Computed values

Crystal & Symmetry & System & Functional & Result & expt. \\
\hline
LiScAuAl & F-43m, No. 216 & - & WC & electron effective mass 0.80 mₑ & - \\
Nb$_{2}$Ru & P-3m1, No. 164 & same cell size and shape as Hf$_{2}$Ru & HSE & theoretical energy gap 0.00 eV & - \\
CdSnZn$_{2}$Te$_{4}$ & C2/m, No. 12 & (010) biaxial strain, ε = +3% & HSE & cell volume per atom 27.4 Å³ per atom & - \\
InAl2 & I4/mmm & - & GGA-PBEsol & bulk modulus B 61 GPa & - \\
IrPd & P-6m2, No. 187 & - & HSE & E$_{form}$ 0.25 eV per atom & - \\
Pb$_{3}$Sn$_{3}$S$_{2}$Se$_{4}$ & P-3m1, No. 164 & - & GGA-PBEsol & cell volume per atom 26.4 Å³ per atom & - \\
Ru3Mo3N4 & P4mm & on the lattice of Nb3Mo3N4 & HSE & theoretical energy gap 0.00 eV & - \\
wurtzite ZnTe & - & (11-20) biaxial strain, ε = +2% & HSE & cell volume per atom 29.8 Å³ per atom & unstrained ZnTe (P63mc): volume = 27.59 Å³/atom (diffraction) \\